First-principles data

Crystal; Space group; System; Method; Remark; Result; observed
Na3Co(CO3)(PO4); P21; -; r²SCAN+U and HSE06; -; "ion-clamped dielectric constant 2.49; lattice contribution to the static dielectric constant 4.27; refractive index n 1.58; birefringence 0.061; below-gap reflectance 0.050; αel 11.9 Å³ per formula unit"; -
Y2P4O13; C2221; -; r²SCAN; signs depend on the cell's orientation; "piezoelectric tensor component e14 0.00 C m⁻²; piezoelectric tensor component e25 0.00 C m⁻²; piezoelectric tensor component e36 0.00 C m⁻²"; -
CoSb2; Pnnm; -; r²SCAN; has imaginary modes; "most negative vibrational frequency of the lattice -91 cm^-1; maximum phonon frequency 254 cm^-1"; -
BaGeB2Se6; P1; electron carriers; HSE06 with spin–orbit coupling; -; "Seebeck coefficient S at T = 900 K and doping concentration 1e+18 cm⁻³ -750 μV/K; Seebeck coefficient S at T = 900 K and doping concentration 1e+19 cm⁻³ -552 μV/K; Seebeck coefficient S at T = 900 K and doping concentration 1e+20 cm⁻³ -353 μV/K; Seebeck coefficient S at T = 900 K and doping concentration 1e+21 cm⁻³ -151 μV/K"; -
Ca2BeSi2O7; P-421m; 300 K; r²SCAN; -; "third-order force as a percentage of the second-order force for classical thermal displacements 14; percentage share of four-phonon interactions in the scattering of heat-conducting phonons 19; 100 × κC/(κP + κC) 19"; -
BaCl2·2H2O; P21/c; -; r²SCAN; without LO-TO splitting; highest-frequency Γ mode without LO–TO splitting 3652 cm^-1; -
Sr2GeO4; Pna21; -; r²SCAN; -; "C44 44.1 GPa; C55 35.2 GPa; C66 45.8 GPa"; -
YAl3N4; Cm; -; r²SCAN; signs depend on the cell's orientation; "piezoelectric constant d31 -4.4 pC/N; piezoelectric constant d32 2.6 pC/N; piezoelectric constant d33 0.3 pC/N; piezoelectric constant d35 -1.6 pC/N"; -
BaIrSbO6; P312; -; r²SCAN; -; "square root of the per-axis mean-square displacement (MSD) of Ba at 0 K 0.039 Å; square root of the per-axis mean-square displacement (MSD) of Ir at 0 K 0.028 Å; square root of the per-axis mean-square displacement (MSD) of Sb at 0 K 0.032 Å; square root of the per-axis mean-square displacement (MSD) of O at 0 K 0.058 Å"; -
Cu3Mo2O8(OH)2; P-1; 300 K; r²SCAN; -; "lattice component of thermal conductivity (κl) 2.4 W/m·K; lattice thermal conductivity κl in the absence of isotopic disorder 2.4 W/m·K; lattice thermal conductivity at a grain size of 100 nm 2.0 W/m·K; lattice component of thermal diffusivity 0.99 mm²/s; CV 2.38 MJ/(m³ K); heat-capacity-weighted anharmonic linewidth (% of frequency) 3.7"; -
ordered Sn0.25Ge0.75O2; Immm; positive charge carriers (holes); PBEsol on HSE06 bands; -; "drift mobility μd at room temperature 24 cm²/(V s); 300 K thermoelectric weighted mobility (μW) 40 cm²/(V s); diffusivity D (T = 300 K) 0.62 cm²/s; transport lifetime τtr at room temperature 20 fs; percentage of resistivity due to acoustic-phonon scattering, rounded to the nearest 5 percent 5; 300 K effective mass for conductivity calculations 1.4 m0"; -
alpha-Dy2S3; -; -; r²SCAN; -; atomic volume 21.5 Å³ per atom; volume 21.40 Å³/atom (diffraction)